{"compound": "epsilon-TaN(10-10) surface", "space_group": "P-62m, #189", "system": "thickness t = 7.5 Å", "method": "DFT (PBEsol)", "density of states within about 0.2 eV of the Fermi energy [states/eV per atom]": 0.374}
{"compound": "L11 PtCu(11-20) surface", "space_group": "R-3m, #166", "system": "thickness t = 8.2 Å", "method": "DFT (PBE)", "density of states within about 0.2 eV of the Fermi energy [states/eV per atom]": 0.855}
{"compound": "monoclinic Ir2B3(100) surface", "space_group": "C2/m, #12", "system": "thickness t = 15.7 Å", "method": "DFT (PBE)", "density of states within about 0.2 eV of the Fermi energy [states/eV per atom]": 0.266}
{"compound": "L10 NiCu", "space_group": "P4/mmm", "system": "(110) surface, 10.5 Å film", "method": "DFT-LDA", "remark": "doubtful", "density of states within about 0.2 eV of the Fermi energy [states/eV per atom]": 1.344}
{"compound": "tetragonal PtCuAl4(101) surface", "space_group": "P4/mmm, #123", "system": "thickness t = 10.1 Å", "method": "r2SCAN meta-GGA", "density of states within about 0.2 eV of the Fermi energy [states/eV per atom]": 0.375}
{"compound": "cubic MnZn(110) surface", "space_group": "Pm-3m, #221", "system": "thickness t = 4.2 Å", "method": "DFT (PBEsol)", "density of states within about 0.2 eV of the Fermi energy [states/eV per atom]": 1.392, "largest single-site spin moment (m_max) [μ_B]": 3.188}
{"compound": "monoclinic MnFe2Ni3", "space_group": "P2/m, #10", "method": "DFT (PBEsol)", "density of states within about 0.2 eV of the Fermi energy [states/eV per atom]": 1.008, "spin polarization P close to the Fermi level [%]": 20.65, "largest single-site spin moment (m_max) [μ_B]": 2.458}
{"compound": "tetragonal RuNiAl2(110) surface", "space_group": "P4/mmm, #123", "system": "thickness t = 8.4 Å", "method": "DFT (PBE)", "density of states within about 0.2 eV of the Fermi energy [states/eV per atom]": 0.545}
{"compound": "hexagonal Mn3Sn", "space_group": "P63/mmc, #194", "method": "DFT (PBE)", "density of states within about 0.2 eV of the Fermi energy [states/eV per atom]": 0.867, "spin polarization P close to the Fermi level [%]": -0.04, "largest single-site spin moment (m_max) [μ_B]": 1.736, "measured": "ordered moment 3 μB (hexagonal, AB-stacked breathing kagome, for Mn, neutron diffraction)"}
{"compound": "InBi", "space_group": "P4/nmm", "method": "RPBE", "remark": "doubtful", "density of states within about 0.2 eV of the Fermi energy [states/eV per atom]": 0.303}
{"compound": "tetragonal SnCuO2", "space_group": "P4mm, #99", "system": "sheet, 2 layers thick", "method": "PBE+D3", "density of states within about 0.2 eV of the Fermi energy [states/eV per atom]": 0.249}
{"compound": "rhombohedral TaS2", "space_group": "R-3m, #166", "system": "sheet, 5 layers thick", "method": "DFT-LDA", "density of states within about 0.2 eV of the Fermi energy [states/eV per atom]": 0.485}